DFT results

Experimentally, unstrained MgSiO3 (enstatite, Pbca) has a band gap of 8.8 eV (300 K, normal-incidence specular reflectance). With HSE06, we obtain for HP-clinoenstatite magnesium metasilicate (+2% biaxial strain in the (100) plane, other dimensions held) a calculated minimum direct band gap of 6.417 eV and a median photon energy of the optical transitions of 14.49 eV.
Calculations on Al2InScCu4S4Se4 (C2, no. 5) with HSE06 yield a calculated minimum direct band gap of 2.123 eV.
Calculations on ZnBa3Se4 (R-3c, no. 167) (-0.8% uniaxial strain along [0001]) with evGW@r2SCAN yield a calculated minimum direct band gap of 3.222 eV and a median photon energy of the optical transitions of 7.027 eV.
Measurements on unstrained In2Ge2O7 (C2/m) find a band gap of 4.43 eV. With PBEsol, we obtain for pyrochlore indium digermanate (+1.5% biaxial strain in the (111) plane, other dimensions held) a calculated minimum direct band gap of 1.109 eV.
Calculations on BiAgRbCs (Ama2, no. 40) with DD-r2SCANH yield a calculated minimum direct band gap of 1.572 eV.
With B3PW91, we obtain for FePTe (P21/c, no. 14) a calculated minimum direct band gap of 2.249 eV.
With PBEsol, we obtain for TiHfGe2O8 (I-4, no. 82) (+1.6% biaxial strain in the (001) plane) a calculated minimum direct band gap of 2.509 eV.
Measurements on SnPb4Se4Te (alloy, Fm-3m) find a band gap of 0.14 eV (300 K, handbook value). With LAK, we obtain for SnPb4Se4Te (R3m, no. 160) a calculated minimum direct band gap of 0.698 eV.
With HSE06, we obtain for FeSc3O6 (Cmc21, no. 36) (spins alternating (001) planes) a calculated minimum direct band gap of 4.050 eV and a max. atomic spin moment m_s of 4.057 μB.
When SnBr2 (Pnma) is measured, the band gap is 3.4 eV. With evGW@r2SCAN, we obtain for tin dibromide (Pnma, no. 62) a calculated minimum direct band gap of 3.850 eV.
Calculations on C10H10Br6IN2P (C2/m, no. 12) with rVV10 yield a calculated minimum direct band gap of 0.250 eV.
With vdW-DF-C09, we obtain for SrMgSn2O6 (R3) a calculated minimum direct band gap of 2.669 eV.
With HSE12, we obtain for SeOCl2 (P21/m, no. 11) a calculated minimum direct band gap of 5.106 eV.
Calculations on InK2H5 (P4/mmm, no. 123) with HSE06 yield a calculated minimum direct band gap of 2.484 eV.
Calculations on SrBa2I6 (P-62m, no. 189) (+0.8% uniaxial strain along [11-20]) with r²SCAN yield a calculated minimum direct band gap of 3.286 eV.
With PBEsol, we obtain for TiCdAg2SSe3 (Amm2, no. 38) a calculated minimum direct band gap of 0.432 eV.
Calculations on C8H18As2O4 (C2/m, no. 12) (at 2 GPa) with DD-RSH-CAM yield a calculated minimum direct band gap of 7.467 eV.
With HSE06, we obtain for silicon monoselenide (Cm, no. 8) (on the lattice of SiTe) (remark: doubtful) a calculated minimum direct band gap of 0.958 eV.
Calculations on C3H9ClSi (P21/m, no. 11) (at 4 GPa) with HSE06+D3 yield a calculated minimum direct band gap of 7.679 eV and a harmonic average of the effective mass of holes over crystal directions of 1.425 m_e.
Experimentally, Bi2Se2Te (alloy, R-3m) has a band gap of 0.25 eV (ARPES at 10-80 K). Calculations on tetradymite-type Bi2Se2Te with rVV10 yield a calculated minimum direct band gap of 0.443 eV.
Calculations on C6H8N2O2 (P21/c, no. 14) (-1.2% biaxial strain in the (001) plane) with RS-DDH yield a calculated minimum direct band gap of 4.552 eV.
Calculations on C46H54Si2 (P-1, no. 2) (at 2 GPa) with HSE06+D3(BJ) yield a calculated minimum direct band gap of 1.845 eV and a harmonic average of the effective mass of holes over crystal directions of 1.906 m_e.
As measured, In0.8Ga0.2N (alloy, P63mc) has a band gap of 0.98 eV (film, 10 K, photoluminescence). With HSE12, we obtain for ordered In0.8Ga0.2N (I-4, no. 82) (+2.4% biaxial strain in the (001) plane) a calculated minimum direct band gap of 1.059 eV, an energy difference ΔE with respect to the unstrained lattice of 8.479 meV per atom and a mean in-plane stress (negative in compression) of 3.830 GPa.
Calculations on Cs3H2F (P-3m1) with GW (G0W0 from PBEsol) yield a calculated minimum direct band gap of 5.042 eV and a median photon energy of the optical transitions of 13.26 eV.
Calculations on Ge2Bi2Te5 (Cm, no. 8) with evGW0@r2SCAN yield a calculated minimum direct band gap of 0.612 eV.
With B1WC, we obtain for RaAs2O6 (P-31m, no. 162) a calculated minimum direct band gap of 5.322 eV.
When CdTe (sphalerite, F-43m) is measured, the band gap is 1.5 eV (at Γ). Calculations on cadmium(II) telluride (P42/mnm, no. 136) with DD-RSH-CAM yield a calculated minimum direct band gap of 1.694 eV.
Calculations on InSeF (C2/m, no. 12) with PBEsol yield a calculated minimum direct band gap of 1.229 eV.
Calculations on Al2InP3 (C2/m, no. 12) (at 1.5 GPa) with HSE06 yield a calculated minimum direct band gap of 1.290 eV.
With DD-PBE0, we obtain for Ga2K2As3 (P21/c, no. 14) (+0.75% uniaxial strain along [100]) a calculated minimum direct band gap of 1.669 eV.
With sX-LDA, we obtain for ZnCd4S4Se (P1) (-1% uniaxial strain along [010]) a calculated minimum direct band gap of 1.735 eV.
Calculations on InNbO4 (P2/c) (+1.6% uniaxial strain along [100]) with HSE06 yield a calculated minimum direct band gap of 4.930 eV.